DFT results

rev-vdW-DF2 predicts that Pb₂MnN₂ (I4/mmm, No. 139) has a total magnetic moment per atom of 0.60 μ_B/atom.
HSE06 hybrid DFT gives NaBiTe₂ (R-3m, No. 166) a computed minimum direct energy gap of 1.822 eV.
DFT (PBE) predicts that GeSi₁₁ (P-4m2, No. 115) (+1.2% (001) biaxial strain) has a strain perpendicular to the (001) plane of -0.889 %.
DFT (PBE) gives HfTa₂Si₆ (C222, No. 21) (+1.6% (010) biaxial strain) a unit-cell edge length a of 4.946 Å, a lattice parameter b of 8.329 Å, a length of lattice vector c of 6.784 Å, a calculated density of 8.423 g cm⁻³, an average nearest-neighbour interatomic distance of 2.625 Å and a shortest Si–neighbor distance in the first coordination shell of 2.600 Å.
DFT (PBEsol) predicts that Nb has a unit-cell edge length a of 3.267 Å, a calculated density of 8.850 g cm⁻³, an average nearest-neighbour interatomic distance of 2.829 Å, a shortest Nb–neighbor distance in the first coordination shell of 2.829 Å and a longest center-to-vertex distance in the Nb coordination polyhedron of 2.829 Å. In experiments on it, a = 3.295 Å (bcc (A2)) and the density is 8.57 g/cm³ (cubic, 298 K).
r2SCAN meta-GGA predicts that TiWO₅ (Pm, No. 6) (under 7.5 GPa pressure) has a cell volume per atom of 11.4 Å³ per atom.
DFT-LDA gives Co₂PF (R-3m, No. 166) (under 2 GPa pressure) a cell volume per atom of 9.7 Å³ per atom.
DFT-LDA predicts that HfCoIrSi₂ (Cmme, No. 67) has an electronic DOS in a window of about ±0.2 eV centered on the Fermi energy of 0.475 states/eV per atom, a spin polarization near the Fermi level of 2.19 % and a largest local spin magnetic moment μ_spin of 0.196 μB.
HSE06@PBE predicts that ordered In₀.₅Ga₀.₅N (P-4m2, No. 115) (-2% (001) biaxial strain) has a computed electronic band gap of 1.18 eV. As measured, In0.5Ga0.5N (alloy, wurtzite, P63mc) has a band gap of 1.75 eV (film, 295 K, optical absorption).
AM05 predicts that WCoIr (Imma) (remark: doubtful: it includes the strain energy of another functional's geometry) has a formation energy per atom of 0.05 eV per atom.
PET-OMat-S+D3(BJ) (machine-learned potential) gives Al4TeSe2S (P3m1) a lowest zone-center optical phonon frequency (negative if imaginary) of 21.58 cm^-1.
r²SCAN+rVV10 gives Cu3Au-type MnNi₃ (remark: doubtful) a Fermi velocity averaged over the Fermi surface of 4.575 10⁵ m/s.
DFT (PBEsol) predicts that Ca₆Sb₃Br₂Cl (P31m, No. 157) has a cell volume per atom of 34.3 Å³ per atom.
DFT (PBEsol) predicts that ordered Cd₀.₈Hg₀.₂Te (Imm2, No. 44) (under uniaxial strain of +1% in the [100] direction) has a computed electronic band gap of 0.29 eV. As measured, unstrained Cd0.8Hg0.2Te (alloy, F-43m) has a band gap of 1.05 eV (300 K, optical transmission).
DFT (PBEsol) gives Na₄Au₂SbAs (Amm2, No. 38) (-0.75% (100) biaxial strain) a computed electronic band gap of 0.28 eV.
DFT (PBE) gives a 2D sheet of MnI₂ (uniaxial ε = -2% along the shortest lattice translation) a computed electronic band gap of 1.09 eV.